First-principles data

Formula & Symmetry & System & lab value & Theory & Remark & Volume [Å³/atom] \\
\hline
CeSnO$_4$ & P4/mmm, #123 & - & - & PBEsol & - & 12 \\
SbS$_2$ & C2/m, #12 & +0.5% biaxial strain in the (001) plane & - & r2SCAN+rVV10+SOC & - & 23 \\
ZnHgSn2As4 & I-4 & - & - & HSE06 & - & 27 \\
CuGaSe2 & P-4m2 & - & CuGaSe2 (I-42d): volume 21.76 Å³/atom (293 K, diffraction) & PBEsol & - & 22 \\
LaNiAl$_4$Ge$_2$ & R-3m, #166 & +2% biaxial strain in the (0001) plane & - & HISS+SOC & - & 20 \\
HgZnTe$_2$ & P-4m2, #115 & -3% biaxial strain in the (001) plane & - & r2SCAN & - & 31 \\
Ge$_4$Si$_3$C & Pm, #6 & - & - & HSE06 & - & 19 \\
Mg$_3$Ru & P6$_3$/mmc, #194 & - & - & PBEsol & - & 17 \\
Sr$_2$Au$_2$ZnSi$_5$ & Amm2, #38 & +0.5% uniaxial strain along [100] & - & r2SCAN+SOC & - & 20 \\
GeTa$_3$C$_3$Sn & Amm2, #38 & - & - & PET-MAD-S 1.6 (machine-learned potential) & - & 17 \\
Ta$_2$TiNb$_3$ & R-3m, #166 & - & - & r2SCAN & - & 18 \\
LaPt5 & P6/mmm & - & volume 18.42 Å³/atom (diffraction) & r2SCAN-L & - & 19 \\
LaCuAl$_3$ & I4mm, #107 & - & - & mBEEF & - & 19 \\
CsMg$_4$PAs$_2$ & P4/mmm, #123 & -1% biaxial strain in the (100) plane & - & r2SCAN+SOC & - & 26 \\
SrSi$_2$ & P6$_3$mc, #186 & - & SrSi2 (P4332): volume 23.26 Å³/atom (diffraction) & PBEsol & - & 24 \\
Sn$_5$Ge$_4$Si$_3$ & P3m1, #156 & - & - & SCAN+rVV10 & - & 26 \\
MgCdB$_4$ & Pmmm, #47 & - & - & MACE-MPA-0 (machine-learned potential) & - & 10 \\
Nb$_2$IrZn & P4/mmm, #123 & - & - & SevenNet-0 (machine-learned potential) & doubtful: it relaxed to a cell whose proportions differ from the given one's by over 8% & 16 \\
PdNiGe & P4/nmm, #129 & -1.5% biaxial strain in the (110) plane & - & r2SCAN & - & 13 \\
K$_2$MgCdP$_2$ & P-4m2, #115 & - & - & vdW-DF-C09 & - & 24 \\
GeSi$_7$ & Pmm2, #25 & +1% uniaxial strain along [001] & - & GAM & - & 20 \\
InGaTe$_3$ & Cmc2$_1$, #36 & +3% uniaxial strain along [100] & - & PET-MAD-S 1.6+D3(BJ) (machine-learned potential) & - & 32 \\
rock-salt GaTe & Fm-3m & - & GaTe (C2/m): volume 29.94 Å³/atom (diffraction) & r2SCAN & - & 25 \\
WMo$_3$ & P4/nmm, #129 & - & - & HSE06 & - & 15 \\
W5Mo4 & I4/mmm & at 5 GPa & - & EAM (force field) & - & 16 \\
TaAsO$_5$ & P4/nmm, #129 & -1.2% uniaxial strain along [110] & - & PET-OMAD-S (machine-learned potential) & - & 13 \\
TaNb$_2$ & Fd-3m, #227 & - & - & PET-OMAD-S (machine-learned potential) & - & 18 \\
RuSn$_2$ & I4/mcm, #140 & - & volume 19.37 Å³/atom (diffraction) & PET-OMat-S (machine-learned potential) & - & 20 \\
CaO$_2$ & Cmcm, #63 & - & - & LDA+SOC & - & 13 \\
HfTiNbN3 & I4mm & - & - & r2SCAN & - & 11 \\
ZrNbVN$_3$ & Cm, #8 & - & - & PET-OMAD-S (machine-learned potential) & - & 10 \\
Ta$_3$VRh$_4$ & I4/mmm, #139 & - & - & r2SCAN & - & 15 \\